Calculated properties

* NiPt6Mn2(010) slab (Fmmm, #69), 11.3 Å slab: PBEsol (remark: not the ground state) E_surf 1.92 J/m^2
* W3TiN4 (Imm2, #44), neutral N(i) center, supercell size: 32 atoms: r2SCAN+SOC DOS near E_F (about ±0.4 eV) 0.334 states/eV per atom
* PtBaP2 (P2/m, #10), Cu(Pt) center, 1 out of 8: PBEsol ΔE_sub 1.73 eV
* wurtzite BP (P63mc): PET-MAD-S 1.6 (machine-learned potential) volume per atom 11.7 A^3/atom; vs expt.: BP (F-43m): volume = 11.77 Å³/atom (diffraction)
* HfTi2GeO8 (Pm), neutral H interstitial, 24-atom cell: r2SCAN max. displacement of host atoms 0.442 angstrom
* CoAu2CuSn4 (P3m1), neutral Sn vacancy (next to 3 Au and 3 Cu), 32-atom cell: LDA DOS near E_F (about ±0.4 eV) 0.570 states/eV per atom
* LiGaO2 (lithium gallium oxide) (I-42d, #122), (110) facet, 6.3 Å slab: r2SCAN+D3(BJ)-ATM E_surf 1.56 J/m^2
* InOsBa2O6 (Fm-3m, #225), La(Ba) center, 1 out of 8: PBEsol (remark: not the ground state) M_tot per cell 11 μ_B, largest single-site spin moment (m_max) 1.381 μ_B